Calculated properties

Compound & Space group & Theory & Remark & Result & lab value \\
\hline
trigonal GeSSe & P3m1 & PBE+D3(BJ) & - & shear modulus (Hill average) 22.67 GPa; Young's modulus (Hill average) 57.20 GPa; elastic constant C11 129.0 GPa; elastic constant C12 43.25 GPa; elastic constant C13 16.60 GPa; elastic constant C33 34.12 GPa & - \\
Eu2AgCuSb2 & P-6m2 & MACE-MPA-0 (machine-learned potential) & - & shear modulus (Hill average) 26.31 GPa; Young's modulus (Hill average) 67.49 GPa; elastic constant C11 107.3 GPa; elastic constant C12 50.25 GPa; elastic constant C13 34.98 GPa; elastic constant C33 51.99 GPa & - \\
stishovite (O$_2$Si) & P4$_2$/mnm & PET-OMat-S (machine-learned potential) & - & shear modulus (Hill average) 195.9 GPa; Young's modulus (Hill average) 471.7 GPa; elastic constant C11 371.6 GPa; elastic constant C12 166.8 GPa; elastic constant C13 178.7 GPa; elastic constant C33 687.7 GPa & shear modulus = 220 GPa (stishovite), Young's modulus = 531 GPa (ultrasonic sound velocities), C11 = 453 GPa (stishovite (rutile structure), 298 K), C12 = 211 GPa (stishovite (rutile structure), 298 K), C13 = 203 GPa (stishovite (rutile structure), 298 K), C33 = 776 GPa (stishovite (rutile structure), 298 K) \\
orthorhombic AlIn$_3$N$_4$ & Pmm2 & PBEsol & - & shear modulus (Hill average) 64.61 GPa; Young's modulus (Hill average) 169.3 GPa; Poisson's ratio (Hill average) 0.310; Vickers hardness (empirical estimate) 9.756 GPa; longitudinal speed of sound in a polycrystal 6.100 km/s & - \\
tetragonal Pb$_3$SeSnTe$_3$ & P4/mmm & PBE & - & shear modulus (Hill average) 24.85 GPa; Young's modulus (Hill average) 62.01 GPa; elastic constant C11 73.30 GPa; elastic constant C12 43.75 GPa; elastic constant C13 7.04 GPa; elastic constant C33 106.4 GPa & - \\
orthorhombic CdS$_2$TeZn$_2$ & Imm2 & MACE-MPA-0 (machine-learned potential) & - & shear modulus (Hill average) 18.22 GPa; Young's modulus (Hill average) 48.84 GPa; Poisson's ratio (Hill average) 0.341; longitudinal speed of sound in a polycrystal 3.952 km/s; transverse speed of sound in a polycrystal 1.943 km/s; elastic Debye temperature 222.3 K & - \\
rhombohedral BrMg$_2$Sb & R3m & SevenNet-0+D3(BJ) (machine-learned potential) & doubtful: it relaxed to a cell whose proportions differ from the given one's by over 8% & shear modulus (Hill average) 6.62 GPa; Young's modulus (Hill average) 18.44 GPa; elastic constant C11 38.35 GPa; elastic constant C12 23.57 GPa; elastic constant C13 21.92 GPa; elastic constant C33 47.12 GPa & - \\
tetragonal Al$_4$Pt & I4/m & EAM (force field) & - & shear modulus (Hill average) 45.63 GPa; Young's modulus (Hill average) 123.6 GPa; elastic constant C11 194.0 GPa; elastic constant C12 108.4 GPa; elastic constant C13 118.7 GPa; elastic constant C33 190.1 GPa & - \\
ThPb3 & Pm-3m & PBEsol & - & shear modulus (Hill average) 23.29 GPa; Young's modulus (Hill average) 62.65 GPa; elastic constant C11 85.30 GPa; elastic constant C12 58.38 GPa; elastic constant C44 33.62 GPa; Poisson's ratio (Hill average) 0.345 & - \\
tetragonal C$_2$Hf$_3$MoN$_2$ & P4mm & MACE-MPA-0 (machine-learned potential) & - & shear modulus (Hill average) 148.1 GPa; Young's modulus (Hill average) 378.1 GPa; elastic constant C11 501.2 GPa; elastic constant C12 212.4 GPa; elastic constant C13 157.3 GPa; elastic constant C33 484.3 GPa & - \\
Ti2VTa2C5 & R-3m & PET-OMAD-S (machine-learned potential) & - & shear modulus (Hill average) 172.1 GPa; Young's modulus (Hill average) 426.8 GPa; elastic constant C11 496.4 GPa; elastic constant C12 149.0 GPa; elastic constant C13 177.5 GPa; elastic constant C33 459.1 GPa & - \\
tetragonal IO$_2$SbTh$_2$ & P4mm & PBEsol & - & shear modulus (Hill average) 54.71 GPa; Young's modulus (Hill average) 132.8 GPa; elastic constant C11 156.9 GPa; elastic constant C12 60.59 GPa; elastic constant C13 51.18 GPa; elastic constant C33 88.08 GPa & - \\
monoclinic AlLa$_2$O$_6$Sc & Pm & PET-OMat-S (machine-learned potential) & - & shear modulus (Hill average) 40.52 GPa; Young's modulus (Hill average) 105.5 GPa; Poisson's ratio (Hill average) 0.302; longitudinal speed of sound in a polycrystal 5.472 km/s; transverse speed of sound in a polycrystal 2.915 km/s; elastic Debye temperature 388.7 K & - \\
hexagonal C$_2$TaW$_3$ & P6$_3$/mmc & SevenNet-0 (machine-learned potential) & - & shear modulus (Hill average) 25.39 GPa; Young's modulus (Hill average) 72.77 GPa; elastic constant C11 237.8 GPa; elastic constant C12 204.2 GPa; elastic constant C13 151.3 GPa; elastic constant C33 187.6 GPa & - \\
orthorhombic AgCl$_3$Li$_2$ & Immm & MACE-MPA-0+D3(BJ) (machine-learned potential) & - & shear modulus (Hill average) 17.60 GPa; Young's modulus (Hill average) 46.31 GPa; Poisson's ratio (Hill average) 0.316; longitudinal speed of sound in a polycrystal 4.336 km/s; transverse speed of sound in a polycrystal 2.251 km/s; elastic Debye temperature 285.3 K & - \\
In6P5As & C222 & GFN1-xTB (tight binding) & - & shear modulus (Hill average) 23.59 GPa; Young's modulus (Hill average) 63.15 GPa; Poisson's ratio (Hill average) 0.338; Vickers hardness (empirical estimate) 3.563 GPa; longitudinal speed of sound in a polycrystal 4.514 km/s; transverse speed of sound in a polycrystal 2.231 km/s & - \\
tetragonal As$_2$In$_3$P & I$\bar{4}$m2 & PBEsol & doubtful & shear modulus (Hill average) 25.32 GPa; Young's modulus (Hill average) 66.47 GPa; elastic constant C11 98.04 GPa; elastic constant C12 31.70 GPa; elastic constant C13 47.70 GPa; elastic constant C33 81.35 GPa & - \\
tetragonal BaO$_2$Sn & P4mm & LDA & - & shear modulus (Hill average) 33.87 GPa; Young's modulus (Hill average) 87.51 GPa; elastic constant C11 122.3 GPa; elastic constant C12 89.92 GPa; elastic constant C13 58.86 GPa & - \\
2H-GeSi & - & PBEsol & - & shear modulus (Hill average) 55.85 GPa; Young's modulus (Hill average) 136.5 GPa; energy relative to the P-3m1 structure 9.71 meV/atom; Poisson's ratio (Hill average) 0.222; Vickers hardness (empirical estimate) 8.433 GPa & - \\
hexagonal Ga$_4$S$_3$Se & P$\bar{6}$m2 & PET-OMat-S+D3(BJ) (machine-learned potential) & - & shear modulus (Hill average) 22.71 GPa; Young's modulus (Hill average) 55.95 GPa; highest zone-centre vibration of the computed cell 348.8 cm⁻¹; energy relative to the P3m1 order -0.262 meV/atom & - \\
rhombohedral GeSe & - & LDA & - & shear modulus (Hill average) 38.90 GPa; Young's modulus (Hill average) 94.62 GPa; elastic constant C11 129.7 GPa; elastic constant C12 26.79 GPa; elastic constant C13 34.88 GPa & - \\
orthorhombic MnS$_2$ & Pnma & PET-OMat-S (machine-learned potential) & doubtful: it relaxed to a cell whose proportions differ from the given one's by over 8% & shear modulus (Hill average) 33.20 GPa; Young's modulus (Hill average) 82.05 GPa & - \\
BiSbSe3 & R3m & PBE+D3 & - & shear modulus (Hill average) 22.45 GPa; Young's modulus (Hill average) 55.07 GPa; elastic constant C11 87.11 GPa; elastic constant C12 22.80 GPa; elastic constant C13 19.70 GPa; elastic constant C33 34.57 GPa & - \\
rhombohedral AlGaInS$_6$Sc & R3 & SevenNet-l3i5 (machine-learned potential) & - & shear modulus (Hill average) 28.74 GPa; Young's modulus (Hill average) 77.32 GPa; elastic constant C11 130.1 GPa; elastic constant C12 68.50 GPa; elastic constant C13 55.47 GPa; elastic constant C33 130.9 GPa & - \\
monoclinic GeSi$_3$Ti$_4$ & P2/m & PET-OMat-S (machine-learned potential) & - & shear modulus (Hill average) 54.14 GPa; Young's modulus (Hill average) 141.5 GPa & - \\
wurtzite AlSb & - & LDA & - & shear modulus (Hill average) 29.59 GPa; Young's modulus (Hill average) 75.57 GPa; elastic constant C11 100.0 GPa; elastic constant C12 39.16 GPa; elastic constant C13 28.22 GPa & AlSb (F-43m): shear modulus = 33 GPa (polycrystal, 298 K); AlSb (zincblende, F-43m): Young's modulus = 79.4 GPa (isotropic polycrystal average) \\
orthorhombic AlCoRuTa & Pmmm & PET-OMat-S (machine-learned potential) & - & shear modulus (Hill average) 84.44 GPa; Young's modulus (Hill average) 223.0 GPa; Poisson's ratio (Hill average) 0.321; longitudinal speed of sound in a polycrystal 5.429 km/s; transverse speed of sound in a polycrystal 2.790 km/s; elastic Debye temperature 385.2 K & - \\
Hf2Zr2C3N & R3m & MACE-MPA-0 (machine-learned potential) & - & shear modulus (Hill average) 187.6 GPa; Young's modulus (Hill average) 456.6 GPa; elastic constant C11 522.4 GPa; elastic constant C12 146.5 GPa; elastic constant C13 146.1 GPa; elastic constant C33 499.9 GPa & - \\
monoclinic Si$_4$Ti$_3$Zr & Pm & PET-OMat-S (machine-learned potential) & - & shear modulus (Hill average) 89.36 GPa; Young's modulus (Hill average) 221.6 GPa & - \\
Sr2ZrRuO6 & P4/mmm & SevenNet-0 (machine-learned potential) & - & shear modulus (Hill average) 67.03 GPa; Young's modulus (Hill average) 175.6 GPa; elastic constant C11 246.9 GPa; elastic constant C12 133.4 GPa; elastic constant C13 92.47 GPa; elastic constant C33 257.1 GPa & - \\
monoclinic Ga$_2$Pt$_3$Sn$_2$ & Cm & SevenNet-l3i5 (machine-learned potential) & - & shear modulus (Hill average) 20.93 GPa; Young's modulus (Hill average) 58.88 GPa; Poisson's ratio (Hill average) 0.406; longitudinal speed of sound in a polycrystal 3.378 km/s; transverse speed of sound in a polycrystal 1.340 km/s; elastic Debye temperature 167.7 K & - \\
rhombohedral Sb$_2$Te$_3$ & R$\bar{3}$m & SevenNet-l3i5+D3(BJ) (machine-learned potential) & - & shear modulus (Hill average) 16.88 GPa; Young's modulus (Hill average) 44.34 GPa; elastic constant C11 64.66 GPa; elastic constant C12 25.57 GPa; elastic constant C13 31.84 GPa; elastic constant C33 49.67 GPa & shear modulus = 18 GPa (polycrystal, 300 K, resonant ultrasound), Young's modulus = 45 GPa (polycrystal, 300 K, resonant ultrasound) \\